When substitutional selenium on the arsenic site (SeAs) in orthorhombic CrAs₂ (Pnn2) (1 out of 24) is calculated with DFT-r2SCAN, the substitution energy E_sub is -0.48 eV.
We ran DFT-HSE06 on monoclinic SnPb₅SeTe₃S₂ (Pm) and found that its excess enthalpy over a mechanical mixture of Pm SnPb₅SeTe₅ and Pm SnPb₅SeS₅ is 34.55 meV atom⁻¹.
When orthorhombic Ba₃SrCa₄Bi₄S₂ (Amm2) is calculated with PET-OMAD-S (machine-learned potential), the formation enthalpy is -1.33 eV per atom.
We ran r2SCAN+SOC on substitutional selenium on the tellurium site (SeTe) in trigonal La₆IrTe₂ (P31m) (1 out of 6) (remark: doubtful: it includes the strain energy of another functional's geometry) and found that its substitution energy E_sub is -0.34 eV.
We ran DFT-r2SCAN on substitutional lead on the silver site (PbAg) in monoclinic AgBi₂O₃F (P2₁/m) (1 out of 4) and found that its substitution energy E_sub is 0.12 eV.
When the (100) facet of monoclinic Ir₃Cu₄Al₃ (P2/m) (slab thickness = 5.6 Å) is calculated with DFT-r2SCAN, the ⟨d_NN⟩ is 2.471 Å, the film thickness t from the outermost nuclear positions is 3.944 Å and the minimum interatomic distance is 2.427 Å.
We ran DFT-HSE06 on rhombohedral Cd₃Hg₂SeTe₄ (R3m) and found that its calculated minimum direct energy gap is 0.605 eV.
We ran DFT-r2SCAN on the (100) facet of orthorhombic VCo₅ (Cmmm) (slab thickness = 8.7 Å) (remark: doubtful) and found that its work function is 4.34 eV.
We ran DFT-r2SCAN on a (111) film of YbTl₃ (~8 Å thick) (remark: doubtful) and found that its density of states within about 0.2 eV of the Fermi energy is 0.625 states/eV per atom.
We ran BEEF-vdW on Nb4Pd7Pt5 (Cm) and found that its formation enthalpy is -0.52 eV per atom.
When the (001) facet of orthorhombic Au₅Ag₆Zn (Immm) (slab thickness = 6.0 Å) is calculated with DFT-HSE06 (remark: doubtful: it includes the strain energy of another functional's geometry), the surface energy γ is 0.90 J/m2.
When the (11-20) surface of HfZrSbAs (P-3m1) (7.7 Å film) is calculated with rev-vdW-DF2, the density of states within about 0.2 eV of the Fermi energy is 0.687 states/eV per atom.
We ran DFT-PBEsol on a neutral Ge-on-Si antisite (site 5 of 10) in SnGeSi10 (P3m1) (48-atom cell, from the pure elements) and found that its defect formation enthalpy ΔH_f is 0.00 eV.
We ran DFT-r2SCAN on substitutional oxygen on the nitrogen site (ON) (site 1 of 3) in trigonal Nb₃WCN₃ (P3m1) (1 out of 12) and found that its unit-cell parameter a is 2.942 Å, its unit-cell parameter c is 11.51 Å, its ⟨d_NN⟩ (dopant site, 6-fold coordination) is 2.255 Å and its change in average atomic volume is 0.074 %.
When the (11-20) facet of trigonal Pt₃NiAl₅ (P3m1) (slab thickness = 4.1 Å) is calculated with DFT-HSE06, the calculated band gap E_g is 0.00 eV.
When cubic Na₃LiCa₄Tl₄Sn₄ (P-43m) is calculated with DFT-PBEsol (remark: doubtful: the k-mesh, or the interpolation on it, may be too coarse), the excess enthalpy over a mechanical mixture of F-43m NaCaTlSn and F-43m LiCaTlSn is -1.806 meV atom⁻¹.
When the (010) facet of orthorhombic Y₂S₃ (Pnma) (slab thickness = 7.7 Å) is calculated with DFT-PBEsol, the CBM depth below vacuum is 3.88 eV.
When tetragonal TiPd₅Cu₂ (I4/mmm) is calculated with EAM (force field), the mean atomic volume is 14.6 Å³ per atom.
When monoclinic CsLiCdO₂ (C2/m) is calculated with mBJ, the electron effective mass m* is 0.44 m0.
We ran DFT-r2SCAN on a neutral hydrogen vacancy (VH) in monoclinic LiHSe (Cc) (supercell size: 72 atoms) and found that its total spin moment per cell is 1 μ_B and its maximum site-projected spin moment is 0.550 μ_B.
When Sr3Cu2Ga7 (C2/m) is calculated with DFT-PBEsol, the θ_D from elastic constants is 310.4 K.
We ran WC on tetragonal Ga₂Sn₂Bi (I4/mmm) and found that its formation enthalpy is 0.06 eV per atom.
We ran HSE06+D3(BJ) on a neutral interstitial hydrogen atom (Hᵢ) in hexagonal WSTe (P-6m2) (24 atoms per supercell, pure elements as reference) (remark: doubtful: it includes the strain energy of another functional's geometry) and found that its defect formation enthalpy ΔH_f is 0.43 eV.
When substitutional aluminum on the nickel site (AlNi) (site 2 of 3) in tetragonal Fe₃Pt₂Ni₅ (P4/mmm) (x_Al = 10%) is calculated with DFT-r2SCAN, the density of states within about 0.4 eV of the Fermi energy is 0.806 states/eV per atom, the DOS spin polarization near E_F is -55.36 %, the total spin moment per cell is 24.07 μ_B and the maximum site-projected spin moment is 3.022 μ_B.
We ran DFT-PBEsol on substitutional bismuth on the tellurium site (BiTe) (next to 1 Cd and 3 Mg) in trigonal Mg₃Cd₃S₄Te₂ (P3m1) (1 out of 8) and found that its substitution energy E_sub is 2.14 eV.
When the (10-10) facet of trigonal WTi₂O₆ (P-31m) (slab thickness = 17.2 Å) is calculated with HSEsol (remark: doubtful: this k-mesh is coarse for a metal), the work function is 3.21 eV.
We ran r2SCAN+SOC on the (100) facet of tetragonal LaPd₆Te₂ (I4mm) (slab thickness = 8.2 Å) and found that its work function is 4.17 eV.
We ran DFT-HSE06 on the (101) facet of tetragonal BaSr₂Fe₂O₆ (I4/mmm) (slab thickness = 7.6 Å) (remark: not the ground state) and found that its maximum site-projected spin moment is 3.980 μ_B.
When the (110) facet of tetragonal Pt₄PdZn₅ (P4/mmm) (slab thickness = 6.0 Å) is calculated with DFT-HSE06 (remark: doubtful), the density of states within about 0.2 eV of the Fermi energy is 0.183 states/eV per atom.
We ran SevenNet-0 (machine-learned potential) on the neutral barium self-interstitial (Baᵢ) in trigonal Ba₂SrBr₆ (P31m) (27 atoms per supercell, pure elements as reference) and found that its defect formation enthalpy ΔH_f is -0.05 eV.
When the (10-10) facet of hexagonal ZrPdSi (P-62m) (slab thickness = 17.1 Å) is calculated with DFT-HSE06 (remark: doubtful: it includes the strain energy of another functional's geometry), the surface energy γ is 2.40 J/m2.
When tetragonal MgZnO₂ (P-4m2) is calculated with r2SCAN+rVV10, the calculated largest energy gap near the Fermi level is 2.219 eV and the calculated energy gap between occupied and unoccupied states is 2.219 eV. In experiments on MgZnO2 (alloy, P63mc), the band gap is 4.5 eV (film).